Computed values

Calculations on Cu2Al3AsSe4 (I-4m2) with HSE06 yield a calculated lowest direct bandgap of 1.82 eV.
Calculations on CsAgTe (Cmcm) with r²SCAN yield a r2SCAN electronic dielectric constant of 4.30.
Calculations on rhombohedral thallium vanadium molybdenum sulfide TlVMo3S8 (R-3m, no. 166) with r²SCAN yield a formation energy per atom of -0.97 eV per atom.
With r²SCAN+U+rVV10, we obtain for triclinic MnCr2V3O6(OH)6 (P1, no. 1) a ρ of 4.32 g/cc and an energy above the lowest-energy combination of other phases of 15 meV per atom.
With r²SCAN, we obtain for U2TaC3 (P63/mmc) a ρ of 14.25 g/cc, an energy above the lowest-energy combination of other phases of 111 meV per atom, a cohesive energy of 7.33 eV per atom and a total DOS at the Fermi energy of 0.62 per eV per atom.
With r²SCAN, we obtain for orthorhombic tantalum nickel phosphide Ta5NiP2 (Ima2, no. 46) a magnetic moment of 0.00 μ_B/atom.
Calculations on orthorhombic AgHgSBr (Pmma, no. 51) with r²SCAN+rVV10 yield a ρ of 6.61 g/cc, an energy above the lowest-energy combination of other phases of 9 meV per atom and a cohesive energy of 2.47 eV per atom. In experiments on AgHgSBr (orthorhombic), the density is 6.59 g/cm³ (X-ray density).
With r²SCAN, we obtain for tetragonal intermetallic Pd3Bi (P4/mmm, no. 123) a formation energy per atom of -0.23 eV per atom.
Calculations on trigonal Eu2PBr2 (P-3m1, no. 164) with the Hubbard-I limit (on PBEsol, with multiplets scaled to measurement) yield a valence of the f ion in the Hubbard-I limit of 2.5 and an energy to transfer an electron from the valence band to the f shell (Hubbard-I) of 0.7 eV.
With r²SCAN+U, we obtain for orthorhombic beryllium cobalt oxide BeCo2O4 (Pnma, no. 62) a formation energy per atom of -1.74 eV per atom.
Calculations on elpasolite Cs2NaBiCl6 with HSEsol yield a calculated lowest direct bandgap of 4.79 eV, a calculated SOC-corrected band gap of 3.69 eV, a ρ of 3.73 g/cc and an energy above the lowest-energy combination of other phases of -5 meV per atom. As measured, it has an optical gap of 3.1 eV (powder, diffuse reflectance).
With PBE, we obtain for hexagonal uranium iridium silicide UIr3Si2 (P6/mmm, no. 191) a formation energy per atom of -0.66 eV per atom.
With r²SCAN+rVV10, we obtain for orthorhombic thallium silver vanadium sulfide Tl2AgVS4 (Fddd, no. 70) a volume of 25.1 Å³ per atom.
With r²SCAN, we obtain for tetragonal sodium indium fluoride NaInF4 (I4_1/amd, no. 141) a volume of 11.9 Å³ per atom.
Calculations on Heusler ScPd2Sn (Fm-3m) with PBE yield a G of 33.6 GPa and a Young's modulus of elasticity of 92 GPa.
With r²SCAN, we obtain for tetragonal lutetium copper arsenide LuCuAs2 (P4/nmm, no. 129) a magnetic moment of 0.00 μ_B/atom.
Calculations on cubic rubidium molybdenum oxide RbMoO3 (Pm-3m, no. 221) with r²SCAN yield a formation energy per atom of -2.12 eV per atom.
With r²SCAN+D4, we obtain for monoclinic (C2H3N)2(Br2) (C2/m, no. 12) a ρ of 2.08 g/cc and an energy above the lowest-energy combination of other phases of 381 meV per atom.
With r²SCAN, we obtain for cubic lutetium nickel silicide Lu3Ni6Si2 (Im-3m, no. 229) a volume of 14.4 Å³ per atom.
Calculations on orthorhombic gadolinium lead germanide GdPb8Ge (Cmcm, no. 63) with r²SCAN yield a magnetic moment of 0.00 μ_B/atom.
Calculations on rhombohedral potassium cobalt palladium fluoride K2CoPdF6 (R32, no. 155) with r²SCAN+U yield a ρ of 4.13 g/cc and an energy above the lowest-energy combination of other phases of 3 meV per atom.
Calculations on BiPdO2I (Cmcm) with HSE06 yield a magnetic moment of 0.00 μ_B/atom.
With HSE06, we obtain for monoclinic ScZr2Br2Cl5 (C2, no. 5) a calculated lowest direct bandgap of 0.70 eV.
With r²SCAN, we obtain for hexagonal barium calcium selenide BaCa3Se4 (P-6m2, no. 187) a calculated VBM–CBM gap of 2.39 eV.